DFT results

compound; symmetry; case; functional; remark; result; measured
Hg3SeTe4Zn2; Cm; -; r2SCAN; -; heat of formation -0.4 eV per atom; -
GeSn; R-3m; tantalum-for-tin substitution (Ta_Sn), 1 in every 14 substituted; PBE; doubtful; mean density of states in a window of roughly ±0.4 eV centred on E_F 0.227 states/eV per atom; -
HfN3Ti2; I4/mmm; -; PBEsol; -; mean atomic volume 10 Å³/atom; -
Ga4SSeTe2; -; atomically thin sheet; PBE; doubtful; ionization potential 5.5 eV; -
AlGa3N4; Pm-3m; -; CHGNet 0.3.0 (machine-learned potential); -; mixing enthalpy with respect to Fm-3m AlN and Fm-3m GaN 16.92 meV atom⁻¹; -
GeO8SnZr2; I-42m; -; r2SCAN; -; θ_D from elastic constants 517.6 K; -
AuFeTe2; P-3m1; (10-10) slab, 7.2-Å-thick slab; PBEsol; doubtful; E_surf 0.6 J m-2; -
α-zirconium monosilicide; -; (010) slab, 3.8-Å-thick slab; rVV10; -; mean density of states in a window of roughly ±0.2 eV centred on E_F 0.627 states/eV per atom; -
Cu2ZnSnSe4; I-42m; Br substituting for Se, 1 in 16; PBE; doubtful: it includes the strain energy of another functional's geometry; ΔE_sub 0.2 eV; -
CdI2-type hafnium(IV) selenide; -; atomically thin sheet, 2-layer stack; HSE06; -; computed bandgap energy 1.1 eV; bulk HfSe2 (P-3m1): band gap = 1.1 eV
MoCoAl10; R-3; -; rSCAN; -; mean density of states in a window of roughly ±0.4 eV centred on E_F 0.454 states/eV per atom; -
1T-platinum(IV) selenide; P-3m1; atomically thin sheet, 3-layer stack; MS2; doubtful: so small a gap may close between the k-points; computed bandgap energy 0.0 eV; PtSe2 (1T trilayer, P-3m1): band gap = 0.0 eV (few layers, film, 3 layers, 20 K, scanning tunneling spectroscopy)
HfSn2S5Se; P3m1; Cl substituting for Se, 1 in 4; PET-OMat-S+D3(BJ) (machine-learned potential); -; ΔE_sub -1.1 eV; -
HfO8Ti2Zr; Imm2; -; r2SCAN; -; heat of formation -3.6 eV per atom; -
Ta2NbRu9; Cmmm; Pt substituting for Ru (site 2 of 4), 5.56% Pt; r2SCAN; -; "unit cell dimension a 5.487 Å; lattice parameter b 16.46 Å; c 3.881 Å; average distance from the impurity site to the 12 nearest atoms 2.764 Å; change in cell volume per atom 0.327 %"; -
Hf4N3; I4/mmm; -; PBEsol; -; heat of formation -1.6 eV per atom; -
Pb4S2SeTe; R3m; bromine-for-selenium substitution (Br_Se), 1 in every 4 substituted; r2SCAN; -; ΔE_sub 0.2 eV; -
Hf4S10Ti; C2/m; atomically thin sheet, 1-layer; LDA; -; ionization potential 6.4 eV; -
AsBGaSb; R3m; -; PET-OMAD-S (machine-learned potential); -; heat of formation 0.1 eV per atom; -
3R-molybdenum(IV) sulfide; -; atomically thin sheet, 1-layer; non-SCC DFTB+LJ (tight binding); -; computed lowest direct band-gap energy E_dir 2.199 eV; -
lanthanum yttriate (LaYO3); P3m1; (11-20) slab, 3.8-Å-thick slab; PBE0@PBE; -; computed lowest direct band-gap energy E_dir 5.304 eV; -
Mo4S5Se3; P3m1; neutral sulfur-site vacancy (V_S) (site 1 of 5), relative to the pure elements, supercell of 36 atoms; rev-vdW-DF2; -; ΔE_f 3.3 eV; -
AsIZn2; P3m1; (11-20) slab, 4.2-Å-thick slab; PET-MAD-S 1.6 (machine-learned potential); -; E_surf 0.2 J m-2; -
Hf3Si3N8; R3; -; PBE; doubtful: it includes the strain energy of another functional's geometry; heat of formation -1.0 eV per atom; -
digallium triselenide (Ga2Se3); -; (010) surface slab, roughly 12 Å in thickness, outermost Se sites occupied by S; PBEsol; -; computed lowest direct band-gap energy E_dir 1.226 eV; -
Ta2O5; Pmmn; (010) surface, 6.5 Å film; PBE; -; E_surf 0.7 J m-2; -
MnRh; -; (110) surface slab, roughly 8 Å in thickness, outermost Mn sites occupied by Re; LDA (VWN); -; net magnetic moment μ 0.6 μB per atom; -
O2SrZr; R3m; -; PBE; doubtful: it includes the strain energy of another functional's geometry; heat of formation -2.5 eV per atom; -
H2NaO2Rb; Pm; neutral sodium-on-rubidium antisite defect (Na_Rb), relative to the pure elements, supercell of 48 atoms; PET-OMat-S (machine-learned potential); -; ΔE_f 0.0 eV; -
Mn2SSe; R-3m; neutral Se vacancy, 28-atom cell; PBEsol; -; "computed max. energy gap near E_F 0.476 eV; computed energy gap between occupied and unoccupied states 0.000 eV"; -
orthorhombic palladium monogermanide; -; (001) slab, 12.4-Å-thick slab; PBE; -; E_vac − E_F 4.2 eV; -
zinc-blende GaAs; F-43m; -; Tersoff (force field); -; mean atomic volume 23 Å³/atom; volume = 22.59 Å³/atom (diffraction)